Computed values

crystal; space group; system; theory; remark; atomic volume [Å^3/atom]; experimental value
rhombohedral Rb8ThO6; R-3, no. 148; -; r2SCAN+rVV10; -; 22; -
Ce2CrN3; Immm; -; r²SCAN; -; 14; -
orthorhombic CrN (chromium nitride); Cmcm, no. 63; -; r²SCAN; -; 9; CrN (Fm-3m): volume 8.92 Å³/atom (diffraction)
Ti0.119Ge0.881O2; P42/mnm, no. 136; statistically disordered mixed crystal; r²SCAN; -; 9; -
Ag0.746Pd0.254; Fm-3m, no. 225; statistically disordered mixed crystal; r²SCAN; -; 17; -
Sr2.688Ba0.312GeO; Pnma, no. 62; statistically disordered mixed crystal; r2SCAN+rVV10; -; 26; -
V0.778Ta0.222Si2; P6222, no. 180; statistically disordered mixed crystal; r²SCAN; -; 13; -
trigonal Ta2NiS4; P-3m1, no. 164; -; r2SCAN+rVV10; -; 17; -
monoclinic Mo3Al8; C2/m, no. 12; -; r²SCAN; -; 15; -
Pu2C3-type yttrium sesquicarbide; -; -; r²SCAN; -; 14; -
tetragonal BaCuSeF; P4/nmm, no. 129; -; r²SCAN; -; 20; -
CuMnO2; C2/m; -; r2SCAN+U; -; 12; volume 11.38 Å³/atom (diffraction)
Mo0.889W0.111Se2; P63/mmc; random alloy; r2SCAN+rVV10; -; 21; -
Sc0.5Ga1.5O3; C2/m, no. 12; statistically disordered mixed crystal; r²SCAN; -; 11; -
Ga2AlTe3; C2/m; -; r2SCAN+rVV10; -; 31; -
Ba4PN; P2/m; -; r2SCAN+rVV10; -; 42; -
triclinic BiTaO4 (bismuth tantalate); P-1, no. 2; -; r²SCAN; -; 14; BiTaO4 (Pnna): volume 13.72 Å³/atom (diffraction)
Mg0.754Sn0.246O; Fm-3m; random alloy; r²SCAN; The cell didn't keep the structure that is given, since its atoms moved up to 1.7 Å from their sites and it was strained by 6%, so its values are those of a distorted form; 12; -
tetragonal Sc4SbTe3; I4/mmm, no. 139; -; r2SCAN+rVV10; -; 25; -
Ag0.5Cu0.5GaSe2; I-42d, no. 122; statistically disordered mixed crystal; r²SCAN; -; 23; -
Sn0.741Hf0.259Se2; P-3m1; random alloy; r2SCAN+rVV10; -; 26; -
monoclinic Mn2CrSbO6; P21/c, no. 14; -; r2SCAN+U; -; 11; volume 10.63 Å³/atom (300 K, diffraction)
LaLuO3; Ia-3, no. 206; statistically disordered mixed crystal; r²SCAN; -; 16; -
monoclinic MgHg2Te3; Cc, no. 9; -; r2SCAN+rVV10; -; 34; -
CuAl0.9In0.1Te2; I-42d, no. 122; statistically disordered mixed crystal; r2SCAN+rVV10; -; 27; -
trigonal AgCu2Se2; P-3m1, no. 164; -; r2SCAN+rVV10; -; 20; -
rhombohedral Sb4S3; R-3m, no. 166; -; r2SCAN+rVV10; -; 26; -
Ca3Ge0.476Sn0.524O; Pm-3m; random alloy; r²SCAN; -; 22; -
Sr4Hf0.286Ti2.714O10; I4/mmm, no. 139; statistically disordered mixed crystal; r²SCAN; -; 13; -
orthorhombic CaPtP; Pmc21, no. 26; -; r²SCAN; -; 20; -
Mg0.125Ni0.875TiO3; R-3, no. 148; statistically disordered mixed crystal; r2SCAN+U; -; 10; -
Bi2O2Te0.625Se0.375; I4/mmm, no. 139; statistically disordered mixed crystal; r²SCAN; The cell didn't keep the structure that is given, since the atoms of one kind of site moved 0.09 Å together, so its values are those of a distorted form; 20; -